Computed values

HSE06 hybrid DFT predicts that Ca₃Ag₂Si [P4/mmm] has a computed VBM–CBM gap of 0.0 eV.
DD-RSH-CAM gives ordered Cd₀.₅Zn₀.₅Se [I4̄2d] a computed VBM–CBM gap of 2.3 eV. In the lab, Cd0.5Zn0.5Se (alloy, F-43m) shows a band gap of 2.1 eV (experimental value quoted from Adachi's 2009 compilation).
r2SCAN+D3(BJ) gives KTe [Pbam] (-1.6% biaxial strain in the (001) plane) a computed VBM–CBM gap of 1.1 eV.
DFT (PBEsol) gives SrS2 [Immm] a computed VBM–CBM gap of 0.3 eV. Experimentally, SrS2 (C2/c) has a band gap of 2.47 eV (nanostructure, diffuse reflectance).
HSE06 hybrid DFT predicts that niobium diarsenide (NbAs₂) [C2/m] (-3% biaxial strain in the (100) plane) has a computed VBM–CBM gap of 0.0 eV. In experiments on unstrained NbAs2 (C2/m), the band gap is 0 eV (a metal, no gap).
HSE03 predicts that Heusler ScPd₂Sn [Fm3̄m] (+2% uniaxial strain along [001]) has a computed VBM–CBM gap of 0.0 eV. Measurements on unstrained ScPd2Sn (BiF3 type, Fm-3m) find a band gap of 0 eV (a metal, no gap).
evGW@r2SCAN gives ordered CsK₀.₅Rb₀.₅AuP [Pm] (at 2 GPa) a computed VBM–CBM gap of 1.8 eV.
DFT (PBEsol) gives ordered CdS₀.₃₇₅Se₀.₆₂₅ [R3m] a computed VBM–CBM gap of 0.5 eV.
HSE03 predicts that TaPtAl [I4mm] has a computed VBM–CBM gap of 0.0 eV.
HSE06 hybrid DFT predicts that ordered PbSe₀.₇₅Te₀.₂₅ [Cmmm] has a computed VBM–CBM gap of 0.6 eV.
AK13 predicts that Al₂B₃N₅ [I4̄m2] (+2% biaxial strain in the (100) plane, other dimensions held) has a computed VBM–CBM gap of 3.5 eV.
HSEsol predicts that SrAl₂H₂ [P3̄m1] (on the lattice of SrGa2H2) has a computed VBM–CBM gap of 0.0 eV.